DFT results

When Ca7ZrIrZn in Cmcm (pH: 7) is calculated with a Pourbaix diagram (r²SCAN, with tabulated energies of ions and oxides), the Pourbaix decomposition energy at pH 7 and 0 V is 4.14 eV atom⁻¹, the atomic fraction lost to dissolution or gas evolution at pH 7 and 0 V (excluding O and H) is 80 % and the PBR based on oxygen-containing solid products (pH 7, 0 V) is 0.1.